rhombohedral Hf₂ZrS₃Se₃ (R3), Bi substituting for Zr, on 1 of 4 sublattice sites
functional: hybrid DFT (HSE06)
computed maximum gap around the Fermi energy: 1.639 eV
computed energy gap between occupied and unoccupied states: 0.000 eV

tetragonal InGa₂P₃ (P4̄m2)
functional: HISS
computed maximum gap around the Fermi energy: 2.336 eV
computed energy gap between occupied and unoccupied states: 2.336 eV

monoclinic SrBi₂O₄ (C2/m), Na substituting for Bi (site 2 of 2), on 1 of 8 sublattice sites
functional: DSH
remark: doubtful: the moment doesn't fit the electron count, so bands are partly filled on this k-mesh
computed maximum gap around the Fermi energy: 2.602 eV
computed energy gap between occupied and unoccupied states: 0.000 eV
total spin magnetic moment of the cell: 1 μB
maximum local spin moment: 0.905 μB

FeSi-type RuSi (P213), Re substituting for Ru, 1 in 16
functional: hybrid DFT (HSE06)
computed maximum gap around the Fermi energy: 0.619 eV
computed energy gap between occupied and unoccupied states: 0.000 eV
expt.: undoped RuSi (P213): band gap 0.31 eV (activated resistivity)

trigonal Sr₂TeBr₂ (P3̄m1)
functional: vdW-DF-cx
computed maximum gap around the Fermi energy: 3.300 eV
computed energy gap between occupied and unoccupied states: 3.300 eV

Ca4PdN2 (Cmcm), As substituting for N, 12.5% As
functional: r2SCAN+D3(BJ)-ATM
computed maximum gap around the Fermi energy: 0.490 eV
computed energy gap between occupied and unoccupied states: 0.490 eV

Ba2PI (R-3m), neutral P vacancy, 28-atom cell
functional: DFT (LDA)
computed maximum gap around the Fermi energy: 0.786 eV
computed energy gap between occupied and unoccupied states: 0.000 eV

triclinic H₃Sn₂PCO₃Cl₂ (P1̄), Ge substituting for P, on 1 of 4 sublattice sites
functional: rVV10
computed maximum gap around the Fermi energy: 2.773 eV
computed energy gap between occupied and unoccupied states: 0.241 eV